Computed values

We ran r2SCAN+rVV10 on Ag2AsSe3 in Imm2 and found that its G-modulus is 7 GPa and its elastic modulus is 20 GPa.

When Mn3CoSi in P2_13 is calculated with PBEsol, the G-modulus is 111 GPa and the elastic modulus is 282 GPa.

When Al2Te2Se in Cc is calculated with r2SCAN+rVV10, the crystallographic density Dx is 4.31 g cm⁻³, the energy above the lowest-energy combination of other phases is 19 meV per atom and the cohesive energy is 3.71 eV/atom.

We ran r2SCAN on BaY2NiO5(010) surface in Immm and found that its surface energy σ is 1.05 J m-2.

We ran r2SCAN on Dy2Hg3(10-1) surface in P2_1/m and found that its surface energy σ is 0.96 J m-2.

We ran r2SCAN on SrGeTeO6 in P312 and found that its crystallographic density Dx is 5.24 g cm⁻³, its energy above the lowest-energy combination of other phases is -58 meV per atom and its cohesive energy is 4.75 eV/atom.

When MgAu3 in P6_3/mmc is calculated with r2SCAN, the magnetic moment is 0.00 μ_B/atom.

When Ca4IrO6 in R-3c is calculated with r2SCAN (remark: without spin-orbit coupling), the theoretical bandgap energy is 0.00 eV.

We ran r2SCAN on Pt2Si3 in P6_3/mmc and found that its rms group velocity of electrons at the Fermi energy is 9.49 10⁵ m/s, its Drude plasma frequency for E ∥ a is 6.52 eV, its plasma frequency for light polarized along b is 6.52 eV and its plasma frequency along the c axis is 4.81 eV.

We ran r2SCAN on β-strontium orthosilicate(100) surface and found that its surface energy σ is 0.97 J m-2.

We ran r2SCAN on the (001) surface of Ta2V2C3 in C2/m and found that its surface energy σ is 2.41 J m-2.

We ran a fit to the RPA's screening (on r2SCAN's bands) on Ge2SeS2 in Cc and found that its range-separation parameter of the model dielectric function is 1.14 Å⁻¹.

We ran r2SCAN, from the Fermi surface on MoRu2 in C2/m and found that its ⟨ωp⟩ is 5.55 eV.

We ran HSE06 on tetragonal thallium indium ditelluride in I4/mcm and found that its theoretical bandgap energy is 1.14 eV. When it is measured, the band gap is 0.86 eV (indirect).

When SnSi3O8(10-11) surface in P3_221 is calculated with r2SCAN (remark: perhaps lowered by a distortion), the surface energy σ is 1.18 J m-2.

We ran r2SCAN+U on Mn3OF5 in C2/m and found that its crystallographic density Dx is 4.08 g cm⁻³ and its energy above the lowest-energy combination of other phases is 21 meV per atom.

When NaAlPH in P6_3mc (temperature: 300, mass of: Na, mass: 3.0) is calculated with Boltzmann equation in r2SCAN+rVV10, with Na's mass set to 3, the share of κ_lat due to interband phonon tunnelling at 300 K (r2SCAN, Boltzmann equation, mass substitution on one element) is 2.07 %, the 4-phonon to total scattering rate ratio τ_4ph⁻¹/τ_tot⁻¹ for heat-carrying modes with one element's mass rescaled (phonon BTE, r2SCAN, 300 K) is 13.9 %, the phonon mean free path at 50% cumulative lattice thermal conductivity at 300 K (BTE, r2SCAN, one element's mass changed) is 32.7 nm, the lattice thermal conductivity along the a axis at 300 K from the Boltzmann transport equation in r2SCAN with the atomic mass of one element changed is 14.38 W/m-K, the κL along b at 300 K (r2SCAN, phonon BTE, modified mass for one element) is 14.38 W/m-K and the phonon thermal conductivity in the c direction at 300 K from the BTE with r2SCAN force constants and one element assigned a different mass is 3.40 W/m-K.

We ran r2SCAN on CaCd2Sb2 in P-3m1 (temperature: 300) and found that its largest principal value of the r2SCAN BTE lattice thermal conductivity tensor at 300 K is 2.14 W/m-K, its average lattice thermal conductivity κL at 300 K without isotope scattering (Boltzmann transport equation, r2SCAN) is 1.95 W/m-K, its 4-phonon to total scattering rate ratio τ_4ph⁻¹/τ_tot⁻¹ for heat-carrying modes at 300 K (r2SCAN) is 14.48 %, its phonon mean free path at 50% cumulative lattice thermal conductivity at 300 K (BTE, r2SCAN) is 35.7 nm, its κph,a (300 K, r2SCAN BTE) is 2.14 W/m-K and its lattice thermal conductivity along the b axis at 300 K (BTE, r2SCAN) is 2.14 W/m-K. Experimentally, it has a thermal conductivity of 1.06 W/(m K) (295 K, less the electrons' part, measured total less a negligible Wiedemann-Franz part).

When CuGa3P2Se2 in P-4m2 is calculated with r2SCAN, the mean atomic volume is 21.0 Å³/atom.

We ran PBEsol on Sr3Ni4In4(110) surface in I-43m (NSP calculation) and found that its surface energy σ is 0.88 J m-2.

We ran r2SCAN+rVV10 on TcAl3 in Immm and found that its crystallographic density Dx is 5.15 g cm⁻³, its energy above the lowest-energy combination of other phases is 108 meV per atom, its cohesive energy is 4.83 eV/atom and its density of states at the Fermi level is 0.38 per eV per atom.

We ran Boltzmann equation in the hybrid HSE06 on Cu2GaTe3 in Cc (remark: without scattering by electrons; metallic, and in good metals electrons carry most of the heat; the lattice part leaves out scattering by electrons, so may be too high) and found that its κL anisotropy (max/min) at 300 K from the HSE06 phonon BTE is 1.10, its lowest directional lattice thermal conductivity at 300 K from the Boltzmann transport equation with HSE06 is 8.50 W/m-K and its κl,avg (HSE06, T = 300 K) is 8.79 W/m-K.

We ran a fit to the RPA's screening (on r2SCAN's bands) on CdGaON in Pmn2_1 and found that its range-separation parameter of the model dielectric function is 1.37 Å⁻¹.

We ran r2SCAN+rVV10 on Sr4BiNTe in I4mm and found that its wavenumber of the strongest IR band is 313 1/cm, its IR intensity of the strongest mode is 2551 km/mol per formula unit, its total integrated infrared absorption intensity per unit volume is 19.63 km/mol per Å³, its strongest IR peak intensity normalized to the sum of all IR intensities is 59 % and its maximum phonon frequency ω_max at the Gamma point (no NAC) is 317 1/cm.

When Mg3Te2Se in Cmc2_1 is calculated with r2SCAN with independent particles and HSE06's gap, the Abbe number (νd) is 13.7, the polarization anisotropy of the absorption onset is 0.06 eV, the IPA optical dielectric constant is 4.95, the photovoltaic efficiency limit for an absorber thickness of 500 nm is 1.6 % and the linear absorption coefficient at a wavelength of 589 nm is 0.00 per μm.

We ran r2SCAN on Cu2MgSiSe3S in Cm and found that its largest principal value of the r2SCAN BTE lattice thermal conductivity tensor at 300 K is 4.96 W/m-K, its average lattice thermal conductivity κL at 300 K without isotope scattering (Boltzmann transport equation, r2SCAN) is 4.65 W/m-K, its four-phonon contribution to the total scattering rate of heat-carrying phonons at 300 K (BTE, r2SCAN) is 12.9 %, its phonon mean free path at 50% cumulative lattice thermal conductivity at 300 K (BTE, r2SCAN) is 148.6 nm, its κph,a (300 K, r2SCAN BTE) is 4.94 W/m-K and its lattice thermal conductivity along the b axis at 300 K (BTE, r2SCAN) is 4.46 W/m-K.

When silicon diarsenide in Pnma is calculated with HSE06, the theoretical bandgap energy is 1.78 eV.

When Li6CuIn12 in R-3 is calculated with r2SCAN+rVV10, for the best-conducting or the mean polarisation, the lowest plasmon resonance energy (max-conductivity or avg. polarization) is 11.40 eV.

We ran r2SCAN+rVV10 on MgPd2 in Cmcm and found that its theoretical bandgap energy is 0.00 eV.

We ran r2SCAN with the gap of HSE06, with independent particles on K2TeO3 in P-3 and found that its imaginary part of the film's refractive index at 532 nm is 0.00 and its film refractive index at 532 nm is 1.74.

When the (110) surface of CaAg10Zn2 in Fmmm is calculated with r2SCAN, the surface energy σ is 0.96 J m-2.

We ran HSE06, of the electrons alone, at long wavelengths on La2Sn2O7 in Fd-3m and found that its birefringence is 0.000 and its refraction index is 1.993.